Simulation summary

corundum-type Mg4Nb2O9 | r2SCAN | low-frequency dielectric constant 13.0; vs observed: static permittivity 11 (ceramic, at microwave frequency)
CdCl2-type NiCl2 in R-3m | PBE0 | low-frequency dielectric constant 4.7
NaClO3 in P213 | PBE0 | low-frequency dielectric constant 5.4; vs observed: static permittivity 5.6
defect stannite HgIn2Te4 | r2SCAN | low-frequency dielectric constant 14.4; vs observed: static permittivity 11.06 (defect stannite, single crystal, in the basal plane, 300 K, infrared reflectivity)
8H hexagonal perovskite LiBa4Ta3O12 | HSE06+D3 | low-frequency dielectric constant 31.5; vs observed: LiBa4Ta3O12 (8H): static permittivity 28 (polycrystal, 298 K)
ZnAl2O4 spinel in Fd-3m | HSEsol | low-frequency dielectric constant 8.3; vs observed: static permittivity 8.5 (spinel, ceramic, at microwave frequency)
cubic ScF3 in Pm-3m | revPBE+D3 | low-frequency dielectric constant 9.0
orthorhombic DyFeO3 in Pnma | PBE0 | low-frequency dielectric constant 25.6; vs observed: static permittivity 24.2 (along b, 2 K, LCR meter at 27 kHz)